Computed values

compound, symmetry, functional, atomic volume [Å³ per atom], experiment
TlInCdGeSe4, "I222, orthorhombic", rMS-RPBEl, 29, -
Hg4ZnSe4Te, "Imm2, orthorhombic", Stillinger-Weber (force field), 28, -
Zr6IrTeSe, P-62c, GGA-PBEsol, 20, -
Mn2Fe5Co, "P3m1, trigonal", GGA-PBEsol, 10, -
Na3LiNpO5, Cm, MACE-MPA-0 (machine-learned potential), 13, -
Nb2Ru2CN, "Imma, orthorhombic", GAM, 12, -
WMoGe4, "Cmmm, orthorhombic", r²SCAN, 15, -
selenium trioxide, "P6322, hexagonal", GGA-PBEsol, 9, SeO3 (P-421c): volume 15.32 Å³/atom (diffraction)